Simulation summary

Q: What does PET-OMat-S (machine-learned potential) give for MgCd₃Zn₂Se₆ [Cm, No. 8] (biaxially strained by -0.5% in the (001) plane)?
A: The V/N is 27.1 A^3/atom.

Q: What does DFT (r2SCAN) give for Au2Ag2SnBi [Cmcm]?
A: The V/N is 21.3 A^3/atom.

Q: What does DFT (LDA) give for HfMoSi2C4 [P3m1]?
A: The V/N is 12.1 A^3/atom.

Q: What does r2SCAN+D3(BJ)-ATM give for C₁₈H₈N₄O₂ [C2/m, No. 12] ([100] axis strained uniaxially by -2%)?
A: The V/N is 9.6 A^3/atom.
In the lab, unstrained C18H8N4O2 (C2/m) shows a volume of 10.04 Å³/atom (296 K, diffraction).

Q: What does rev-vdW-DF2 give for ZrPtS₄ [P2/m, No. 10] (biaxially strained by +2% in the (100) plane)?
A: The V/N is 20.8 A^3/atom.

Task: estimate the DFT (PBEsol) result for PdCo₃Ni₃ [R3m, No. 160].
Answer: V/N 11.1 A^3/atom

Task: estimate the DFT (PBEsol) result for TiMnIrPt [Pmmm, No. 47].
Answer: V/N 13.8 A^3/atom

Q: What does r2SCAN+D3(BJ)-ATM give for Al₃Mo₂Cu [P4/mmm, No. 123]?
A: The V/N is 14.6 A^3/atom.

Task: estimate the hybrid DFT (HSE06) result for 2H delafossite YCuO₂ (biaxially strained by -1.5% in the (0001) plane).
Answer: V/N 15.0 A^3/atom

Q: What does vdW-DF give for LaSO [Cmce, No. 64]?
A: The V/N is 20.7 A^3/atom.
When it is measured, the volume is 19.43 Å³/atom (diffraction).

Task: estimate the DFT (PBEsol) result for BeCdPb₂As₄ [I-4, No. 82] ([110] axis strained uniaxially by -2.4%).
Answer: V/N 25.7 A^3/atom

Task: estimate the MS0 result for Nb₃MoRu₂ [P4/mmm, No. 123] ([001] axis strained uniaxially by +0.75%).
Answer: V/N 16.0 A^3/atom

Task: estimate the DFT (PBEsol) result for InGaAlSb3 [Cm] (-3% uniaxial strain along [001]).
Answer: V/N 30.3 A^3/atom

Task: estimate the DFT (r2SCAN) result for Sc₅PdZn₄ [P4/mmm, No. 123].
Answer: V/N 18.3 A^3/atom

Task: estimate the rVV10 result for CuSeF [C2/m].
Answer: V/N 17.4 A^3/atom

Q: What does DFT (LDA) give for rock-salt PbTe [Fm-3m]?
A: The V/N is 32.2 A^3/atom.
As measured, it has a volume of 33.36 Å³/atom (120 K, diffraction).

Q: What does r2SCAN+rVV10 give for GaAlNBi [Pmn2₁, No. 31]?
A: The V/N is 19.8 A^3/atom.

Q: What does PET-OMat-S (machine-learned potential) give for Mn₂Zr₂CSi₂ [I4/mmm, No. 139]?
A: The V/N is 14.0 A^3/atom.

Task: estimate the PET-OMat-S (machine-learned potential) result for Rb₂HgF₆ [Fm-3m, No. 225] ([001] axis strained uniaxially by -1.6%).
Answer: V/N 19.8 A^3/atom

Q: What does DFT (PBEsol) give for PdNi₂Zn [P4/mmm, No. 123]?
A: The V/N is 12.1 A^3/atom.

Task: estimate the MACE-MPA-0 (machine-learned potential) result for Pb5MgSe3Te3 [P3m1].
Answer: V/N 31.1 A^3/atom

Task: estimate the r2SCAN+D3(BJ) result for rhombohedral Se [R-3, No. 148].
Answer: V/N 27.3 A^3/atom
Experimentally, it has a volume of 27.51 Å³/atom (diffraction).

Task: estimate the DFT (r2SCAN) result for Ba₂Pt₂Au₂BiAsSn₂ [Pm, No. 6].
Answer: V/N 24.9 A^3/atom

Q: What does DFT (r2SCAN) give for Mo₄IrPt₂Ni [Amm2, No. 38]?
A: The V/N is 14.7 A^3/atom.

Task: estimate the hybrid DFT (HSE06) result for BaLu₂PdO₅ [P4/mbm, No. 127].
Answer: V/N 13.4 A^3/atom

Q: What does SOGGA give for PdSiS [Pca2₁, No. 29]?
A: The V/N is 15.7 A^3/atom.

Q: What does SevenNet-l3i5 (machine-learned potential) give for Ga₃P₂As [Immm, No. 71]?
A: The V/N is 17.8 A^3/atom.

Q: What does DFT (PBEsol) give for X2-Sc₂SiO₅ [C2/c, No. 15] (biaxially strained by -0.75% in the (001) plane)?
A: The V/N is 11.5 A^3/atom.

Q: What does DFT (r2SCAN) give for Zn4TeSSe2 [Cm] (+1.2% uniaxial strain along [010])?
A: The V/N is 23.4 A^3/atom.

Task: estimate the PET-OMat-S (machine-learned potential) result for Sr2MgNbO6 [C2/m] (+3% biaxial strain in the (001) plane).
Answer: V/N 13.8 A^3/atom

Task: estimate the DFT (PBEsol) result for MnPtCo2 [P4/mmm].
Answer: V/N 11.6 A^3/atom

Task: estimate the MACE-MPA-0 (machine-learned potential) result for Ni₂Cu₃Pt₃Al₂ [Pm, No. 6].
Answer: V/N 13.5 A^3/atom